formula  space group  method  remark  average volume per atom [Å3/atom]  lab value
FrRbCu2Te2  Cm  DFT-PBEsol  -  33.3  -
Au3AgLa4Si4  Imm2, No. 44  DFT-r2SCAN  -  23.5  -
fluorite-type PtSn2  Fm-3m  PET-MAD-S 1.6 (machine-learned potential)  -  22.7  volume = 22.25 Å³/atom (diffraction)
Pd5V  Cmmm, No. 65  BEEF-vdW  doubtful  15.3  -
Zn6IrBa2  P-3m1, No. 164  DFT-HSE06  -  23.4  -
PuS  Fm-3m, No. 225  DFT-PBEsol  -  20.8  volume = 21.27 Å³/atom (diffraction)
SbVS4  P2/m, No. 10  rev-vdW-DF2  -  21.1  -
Si4CSn2Ge  Cm, No. 8  DFT-HSE06  -  20.7  -
TiNbNi2  Imma  DFT-HSE06  -  13.8  -
Cu2Sb3  R-3c, No. 167  DFT-r2SCAN  -  21.6  -
Ag2GeS3  Cm  DFT-r2SCAN  -  22.2  Ag2GeS3 (Cmc21): volume = 22.06 Å³/atom (diffraction)
GaIn6Mg2  Immm, No. 71  DFT-r2SCAN  -  23.8  -
Mg5Pd4Ni  P4/mmm  DFT-r2SCAN  -  15.3  -
Hf3Zr5Au8In4  Amm2  DFT-r2SCAN  -  20.2  -
ordered Hg0.75Zn0.25S  Cm, No. 8  r2SCAN+rVV10  -  23.9  -
Sn2SrBaF12  R-3m, No. 166  PET-MAD-S 1.6 (machine-learned potential)  -  14.4  -
Pt3Cs2Te4  Fmmm, No. 69  DFT-PBEsol  -  32.9  -
Na8Rb2Cs2AsP3  Fmm2, No. 42  DFT-r2SCAN  -  31.4  -
PdRa2O3  Immm, No. 71  DFT-HSE06  -  18.7  -
PtNiTl4Br8  I4/mmm, No. 139  DFT-PBEsol  -  32.6  -
CuNi4  C2/m, No. 12  EAM (force field)  -  11.1  -
Mn4Co5Ni  P4/mmm  PET-OMat-S (machine-learned potential)  -  11.5  -
ZnMgCd6S6Se2  Fmm2, No. 42  DFT-PBEsol  -  24.5  -
Na2HgF4  C2/m  SevenNet-0 (machine-learned potential)  -  15.7  -